Computed values

HSEsol run on cubic zirconium nitride finished: average volume per atom = 11.7 Å^3/atom [observed: volume = 11.99 Å³/atom (diffraction)]
LDA run on GaGeInTe3 [P3m1] (remark: doubtful: it includes the strain energy of another functional's geometry) finished: formation enthalpy = -0.16 eV atom⁻¹
r2SCAN run on GeS2 (germanium disulfide) [P3121], (0001) biaxial strain, ε = -0.75% finished: E_strained − E_unstrained = 0.548 meV atom⁻¹, mean in-plane normal stress in the tension-positive convention = -0.515 GPa
r2SCAN+D3(BJ) run on Xe (xenon) [P63/mmc] finished: average volume per atom = 61.2 Å^3/atom
r2SCAN run on Ge2MoSiO6 [R3] (remark: doubtful: it includes the strain energy of another functional's geometry) finished: formation enthalpy = -1.85 eV atom⁻¹
DD-RSH-CAM run on ZnSnP2 (zinc tin phosphide) [P-4m2], 2 GPa finished: computed VBM–CBM gap = 1.32 eV [observed: ZnSnP2 (I-42d) at ambient pressure: band gap = 1.62 eV]
rVV10 run on SeTe7V4 [P3m1] finished: average volume per atom = 25.8 Å^3/atom
HSE06 run on HgSn3S2Te2 [Cm] finished: computed VBM–CBM gap = 0.00 eV